DFT results

| Formula | Symmetry | Case | Theory | Result | experiment |
|---|---|---|---|---|---|
| 9R-BaMnO3 | R-3m | - | r²SCAN+U | magnetic moment per atom 0.0 μB/atom | - |
| tetragonal SrGe$_3$ | I4/mmm | - | the RPA on formation and cohesion (on r²SCAN's orbitals) | E$_{coh}$ (RPA) 3.52 eV per atom; formation energy in the random phase approximation -0.24 eV per atom | - |
| orthorhombic SrGeSe$_2$ | Pmc2$_1$ | - | the RPA on the volume (on r²SCAN's orbitals) | V$_0$ (RPA) 25.59 Å3/atom | - |
| inverse Heusler Fe$_2$CoGe | - | - | r²SCAN | magnetic moment per atom 1.5 μB/atom | saturation moment per atom 1.25 μB (polycrystal, 5 K, SQUID magnetometry at 5 T) |
| trigonal CaCd$_2$P$_2$ | P-3m1 | - | r²SCAN | average volume per atom 22 Å3/atom | volume 22.28 Å³/atom (diffraction) |
| Li3VF6 | Pna21 | - | r²SCAN+U | bulk modulus K 61 GPa | - |
| Mg2Sn2AsP3 | C2 | - | HSE | computed minimum direct energy gap 1.87 eV | - |
| HfZr2N4 | I-42d | - | the RPA on formation and cohesion (on r²SCAN's orbitals) | E$_{coh}$ (RPA) 6.98 eV per atom | - |
| monoclinic YS$_2$ (yttrium disulfide) | C2/m | (201) slab | r²SCAN | E$_{vac}$ − E$_{VBM}$ 6.2 eV | - |
| tetragonal CdInAlS$_4$ | I-4 | - | the RPA on the bulk modulus (on r²SCAN's orbitals) | B$_0$ (RPA) 39.5 GPa | - |
| L21 Ru$_2$CrGe | - | - | r²SCAN | rigidity modulus 149 GPa; Young modulus 372 GPa | - |
| monoclinic PbBiSe$_2$Br | C2/m | - | HSE06, with r²SCAN's spin-orbit correction | computed cell absorber E$_g$ 1.07 eV | - |
| monoclinic CoV$_2$Se$_4$ (20-1) | C2/m | - | r²SCAN | E$_{vac}$ − E$_{VBM}$ 5.4 eV | - |
| monoclinic Mg$_2$TeO$_5$ | C2/c | - | AFQMC on cohesion (against r²SCAN) | cohesive energy correction ΔE$_{coh}$ from AFQMC -0.06 eV per atom | - |
| zircon-type NbBO$_4$ | - | - | r²SCAN+rVV10 | density 5.26 g/cc; energy relative to competing phases -73 meV/atom; cohesive energy E$_c$ 6.94 eV per atom | density 5.27 g/cm³ (zircon type, X-ray density) |
| fluorite-type strontium chloride | - | - | diffusion Monte Carlo on cohesion (with LDA's fixed nodes, against r²SCAN) | DMC correction to the cohesive energy 0.01 eV per atom | - |
| tetragonal Hf$_2$Ga (103) | I4/mcm | - | r²SCAN | work function 3.8 eV | - |
| tetragonal TiGa$_2$ | I4$_1$/amd | - | r²SCAN | bulk modulus K 117 GPa | - |
| cubic K$_3$SbS$_4$ (potassium thioantimonate) | I-43m | - | HSE | computed band-gap energy 3.4 eV | - |
| orthorhombic LaIn$_2$Br$_5$ (001) | Pnma | - | r²SCAN | E$_{surf}$ 0.1 J/m2 | - |
| hexagonal ThNiIn | P-62m | - | r²SCAN+rVV10 | heat of formation -0.5 eV per atom | - |
| hexagonal ZnTi$_3$N$_2$ | P6$_3$/mmc | - | r²SCAN+DMFT at 600 K, paramagnetic | DMFT mass enhancement 1.17; γ$_{DMFT}$ per f.u. 6.1 mJ/(mol K²); equal-time local moment from DMFT 1.52 μB; DMFT local moment m$_{loc}$ on long timescales 0.08 μB; paramagnetic DMFT band gap 0.0 eV | - |
| orthorhombic YNiSi$_3$ | Cmmm | spin polarisation off | r²SCAN | heat of formation -0.7 eV per atom | - |
| tetragonal Fe$_7$Ga (112) | I4/mmm | - | r²SCAN | work function 4.1 eV | - |